Calculations on a neutral Ga interstitial (Ga_i) in AlGa3As4 (P21) (64-atom cell) with PBEsol yield a calculated gap between the highest occupied and lowest unoccupied levels of 0.000 eV.

With r²SCAN, we obtain for BiAgPd3Ni3 (Amm2) a mean nearest-neighbour (NN) distance of nickel for a coordination number of 12 of 2.744 Å.

With rVV10, we obtain for WO2 (Fm-3m) (remark: doubtful: it includes the strain energy of another functional's geometry) a formation energy per atom of -1.60 eV/atom. Experimentally, WO2 (P21/c) has a formation enthalpy of -589.9 kJ/mol, or -2.038 eV/atom.

With SOGGA, we obtain for a neutral Nb vacancy in Nb4ZnSi (P4/mcc) (24-atom cell) a density of states N(E) averaged over approximately EF ± 0.4 eV of 0.762 states/eV per atom.